DFT results

When unstrained AlN (P63mc) is measured, the band gap is 6.1 eV (direct). With HSE06+D3(BJ), we obtain for wurtzite AlN (-0.5% biaxial strain in the (0001) plane) a calculated largest eigenvalue gap in the neighborhood of the Fermi level of 5.665 eV and a calculated energy gap between occupied and unoccupied states of 5.665 eV. Experimentally, CdSe0.2Te0.8 (alloy, F-43m) has a band gap of 1.43 eV (photoluminescence). Calculations on ordered CdSe0.2Te0.8 in #8 with PBE0@PBE yield a calculated largest eigenvalue gap in the neighborhood of the Fermi level of 1.801 eV and a calculated energy gap between occupied and unoccupied states of 1.801 eV. Calculations on a neutral Ba vacancy defect (Vac_Ba) in TiSnBa2O6 in #225 (periodic cell with 30 atoms) with DFT (r2SCAN) yield a calculated largest eigenvalue gap in the neighborhood of the Fermi level of 2.930 eV and a calculated energy gap between occupied and unoccupied states of 0.000 eV. With r²SCANh, we obtain for Na2AgIn3S6 in C2/m a calculated largest eigenvalue gap in the neighborhood of the Fermi level of 1.870 eV and a calculated energy gap between occupied and unoccupied states of 1.870 eV. Calculations on the neutral Cu interstitial (Cu_i) in YTlS2 in #166 (periodic cell with 28 atoms) with DFT (LDA) yield a calculated largest eigenvalue gap in the neighborhood of the Fermi level of 1.342 eV and a calculated energy gap between occupied and unoccupied states of 0.000 eV. As measured, undoped SnS2 (hexagonal, P-3m1) has a band gap of 2.3 eV. With HSE06@PBE, we obtain for a neutral Sn vacancy defect (Vac_Sn) in SnS2 in #122 (periodic cell with 30 atoms) a calculated largest eigenvalue gap in the neighborhood of the Fermi level of 2.331 eV and a calculated energy gap between occupied and unoccupied states of 2.331 eV. Calculations on a neutral In vacancy defect (Vac_In) (site 2 of 3) in ordered In0.75Ga0.25N in #156 (periodic cell with 32 atoms) with r²SCANh yield a calculated largest eigenvalue gap in the neighborhood of the Fermi level of 0.875 eV, a calculated energy gap between occupied and unoccupied states of 0.875 eV, a total spin moment ms of the cell of 3 μ_B and a largest on-site spin moment of 0.579 μ_B. Measurements on undoped SiO2 (quartz, P3121) find a band gap of 9.0 eV (approximate). With DFT (r2SCAN), we obtain for a neutral Li interstitial in SiO2 in P6322 (36-atom cell) a calculated largest eigenvalue gap in the neighborhood of the Fermi level of 5.849 eV and a calculated energy gap between occupied and unoccupied states of 0.000 eV. Calculations on a neutral Pb-on-Sn antisite defect (Pb_Sn) in SnPbSeTe in #160 (periodic cell with 28 atoms) with DFT (PBEsol) yield a calculated largest eigenvalue gap in the neighborhood of the Fermi level of 0.238 eV and a calculated energy gap between occupied and unoccupied states of 0.238 eV. With HSE06@PBE, we obtain for a neutral native O interstitial (O_i) in ordered Hf0.5Zr0.5O2 in #4 (periodic cell with 24 atoms) a calculated largest eigenvalue gap in the neighborhood of the Fermi level of 5.578 eV and a calculated energy gap between occupied and unoccupied states of 5.578 eV. With DFT (PBEsol), we obtain for a Ru-for-Co substitution (Ru_Co) in NiCoVSi3 in #160 (14.3% Ru-doped) a calculated largest eigenvalue gap in the neighborhood of the Fermi level of 0.287 eV and a calculated energy gap between occupied and unoccupied states of 0.000 eV. With hybrid DFT (HSE06), we obtain for an As-for-Te substitution (As_Te) in a sheet of Sb2Se2Te (14.3% As-doped) a calculated largest eigenvalue gap in the neighborhood of the Fermi level of 0.878 eV, a calculated energy gap between occupied and unoccupied states of 0.102 eV, a total spin moment ms of the cell of 1 μ_B and a largest on-site spin moment of 0.086 μ_B.